Calculated properties

We ran MACE-MPA-0+D3(BJ) (machine-learned potential) on Sn4S5Se3 (space group P3m1) (-3% biaxial strain in the (0001) plane) and found that its mean atomic volume is 22.6 Å^3/atom.

We ran DFT (PBEsol) on wurtzite AlN (space group P63mc) (+1% uniaxial strain along [0001], other dimensions held) and found that its average electron effective mass is 0.29 mₑ.

When ScGa3O6 (space group R3) (+2.25% strain along the [11-20] axis, no transverse cell relaxation) is calculated with DFT (PBE), the calculated minimum direct band gap is 2.952 eV.

We ran GFN1-xTB (tight binding) on CaF2-type CoSi2 (biaxially strained by +2.4% in the (001) plane, cell otherwise fixed) (remark: without LO-TO splitting) and found that its highest-frequency Γ mode without LO–TO splitting is 297 cm-1.

We ran DFT (PBEsol) on CoZnO2 (space group Cm) and found that its enthalpy of formation is -1.05 eV per atom.

We ran AM05 on L12 FePt3 (space group Pm-3m) (on the lattice of VPt3) and found that its DOS near EF (about ±0.2 eV) is 1.095 states/eV per atom, its average Fermi velocity is 3.169 10⁵ m/s, its electron spin polarization in an energy window around EF is -37.85 % and its maximum local spin moment is 3.270 μ_B. In the lab, unstrained FePt3 (Cu3Au type, Pm-3m) shows an ordered moment of 3.3 μB (for Fe, atomically ordered, neutron diffraction).

We ran DFT (PBEsol) on Be3Ti (space group R-3m) (+0.8% uniaxial strain along [11-20]) and found that its DOS near EF (about ±0.4 eV) is 0.530 states/eV per atom, its electron spin polarization in an energy window around EF is -8.54 %, its maximum local spin moment is 0.593 μ_B, its strain energy per atom is 0.462 meV/atom and its uniaxial stress σ (positive in tension) is 1.803 GPa.

We ran DFT (PBEsol) on Pb2CaTa3O9 (space group P4/mmm) and found that its DOS near EF (about ±0.4 eV) is 0.353 states/eV per atom.

We ran DFT (PBE) on LiTaO3 (space group C2/c) (-3% isotropic strain within the (100) plane) (remark: doubtful) and found that its average electron effective mass is 2.23 mₑ.

We ran GFN1-xTB (tight binding) on Ge3Si7 (space group R3m) and found that its wavenumber of the lowest-lying optical phonon at the Brillouin zone centre (negative if imaginary) is 48.29 cm-1.

We ran r²SCAN+D3(BJ) on Ga2TeSe (space group P3m1) and found that its bulk modulus is 26 GPa.

We ran DFT (PBE) on Bi2TiWO8 (space group C2) and found that its mean atomic volume is 13.3 Å^3/atom.

When Hf3NbO8 (space group Pmm2) (-2.25% uniaxial deformation along [001]) is calculated with DFT (PBE), the maximum first-shell bond length around niobium is 2.051 angstrom and the average Poisson strain is 0.235 %.

We ran PET-MAD-S 1.6 (machine-learned potential) on SiGe (space group P-3m1) (remark: without LO-TO splitting) and found that its highest-frequency Γ mode without LO–TO splitting is 485 cm-1. When Si0.5Ge0.5 (diamond-type random alloy, Fd-3m) is measured, the highest zone-centre phonon is 490 cm⁻¹ (film, 300 K, Raman scattering).

We ran PBE+D3(BJ) on Mg2AsI (space group R3m) and found that its average electron effective mass is 0.16 mₑ.

When GaNbO4 (space group P21/c) is calculated with DFT (PBEsol), the mean atomic volume is 9.9 Å^3/atom. When GaNbO4 (C2) is measured, the volume is 12.59 Å³/atom (diffraction).